| Compound | Symmetry | System | Method | Remark | Result | experiment |
|---|---|---|---|---|---|---|
| MnNi6 | C2/m | on the lattice of MnFe6 | HISS | - | near-Fermi-level density of states (DOS, window half-width ≈ 0.2 eV) 0.292 states/eV per atom; near-EF spin polarization -31.56 %; max. atomic spin moment ms 3.853 Bohr magnetons | - |
| tetragonal PdCoAu6 | I4/mmm | - | PET-OMat-S (machine-learned potential) | - | mean atomic volume 16.9 Å3/atom | - |
| monoclinic Ag2CdPbS3Te | Cm | - | DFT (LDA) | - | calculated bandgap energy 0.00 eV | - |
| monoclinic ordered Zn0.25Hg0.75P2 | C2/m | - | HSE06+D3(BJ) | - | near-Fermi-level density of states (DOS, window half-width ≈ 0.4 eV) 0.135 states/eV per atom | - |
| ZrMn2Cu3 | P4/mmm | - | DFT (r2SCAN) | - | magnetic moment per atom 0.08 μ_B/atom | - |
| trigonal CaMg5As4 | P-3m1 | (0001) in-plane biaxial strain of +1% | DFT-PBEsol | - | calculated bandgap energy 0.82 eV | - |
| cubic BaVO3 | - | - | DFT (r2SCAN) | - | mean atomic volume 12.2 Å3/atom | - |
| orthorhombic TiHf2VO8 | C222 | (100) in-plane biaxial strain of +2% | DFT (r2SCAN) | - | distance from V to its farthest first-shell neighbor 1.977 Å; ε⊥ (normal to the (100) plane) -2.328 % | - |
| rhombohedral Cr3Mo3Ge2 | R32 | - | MS1 | - | near-Fermi-level density of states (DOS, window half-width ≈ 0.2 eV) 0.636 states/eV per atom | - |
| cubic Sr2AuSb | Fm-3m | - | DFT-PBEsol | - | Hill shear modulus 25.65 GPa; E_Hill 64.24 GPa; second-order elastic constant C11 86.81 GPa; second-order elastic constant C12 21.47 GPa; second-order elastic constant C44 21.80 GPa | - |
| orthorhombic Y2TaN3O | Immm | - | DFT-PBEsol | without LO-TO splitting | highest Γ-point phonon frequency 777 cm-1 | - |
| tetragonal BaCaHf2O6 | P4/mmm | - | evGW0@r2SCAN | - | calculated bandgap energy 5.82 eV | - |
| tetragonal Ti2Zr2O | P4/mmm | (110) in-plane biaxial strain of +0.8% | PBEsol+DMFT | - | largest persistent d-electron local moment in the paramagnet 0.290 Bohr magnetons; largest instantaneous d-shell magnetic moment 1.675 Bohr magnetons; quasiparticle mass enhancement 1/Z 1.208 | - |
| rhombohedral ordered Cd0.25Hg0.75Te | R3m | - | DFT-PBEsol | - | second-order elastic constant C44 12.08 GPa; Hill-averaged Poisson ratio 0.350; polycrystalline longitudinal sound velocity 2.863 km/s; isotropic aggregate VS 1.376 km/s; Debye temperature derived from elastic moduli 141.4 K | - |
| monoclinic Sn2BiAsSe2S3 | Cm | - | hybrid DFT (HSE06) | - | calculated bandgap energy 0.00 eV | - |
| orthorhombic In2O2ClBr | Pmm2 | using the Tl2O2ClBr cell parameters | rev-vdW-DF2 | - | electron effective mass 0.29 m₀ | - |
| hexagonal SnO | P6_3mc | using the PbO cell parameters | DD-r2SCANH | - | calculated bandgap energy 2.44 eV | unstrained SnO (P4/nmm): band gap 0.7 eV |
| FePt2Ni | Pmmm | - | vdW-DF-cx | - | near-Fermi-level density of states (DOS, window half-width ≈ 0.2 eV) 1.130 states/eV per atom; average electron speed at the Fermi level 2.980 10⁵ m/s; near-EF spin polarization -33.03 %; max. atomic spin moment ms 3.008 Bohr magnetons | - |
| tetragonal Cs2MoCl4IBr | I4mm | - | BEEF-vdW | doubtful: it includes the strain energy of another functional's geometry | formation enthalpy -1.47 eV atom⁻¹ | - |
| TaCoSi | F-43m | - | WC | - | mean atomic volume 14.5 Å3/atom | - |
| orthorhombic MgVO3 | Cmcm | (010) in-plane biaxial strain of -3% | DFT (r2SCAN) | - | max. atomic spin moment ms 1.020 Bohr magnetons; median optical transition energy 7.437 eV; half-trace of the in-plane stress tensor (compression negative) -6.724 GPa | - |
| W2Ta2C3 | C2/m | - | DFT (r2SCAN) | - | K0 321 GPa | - |
| monoclinic Ru6CuRhAl16 | C2/m | (001) biaxial strain, ε∥ = +3%, ε⊥ = 0 | PET-OMAD-S (machine-learned potential) | - | strain energy 24.74 meV per atom; half-trace of the in-plane stress tensor (compression negative) 8.913 GPa | - |
| orthorhombic ordered Hf0.75Ti0.25O2 | Cmmm | using the Hf3ZrO8 cell parameters | evGW0@r2SCAN | - | calculated bandgap energy 3.45 eV | - |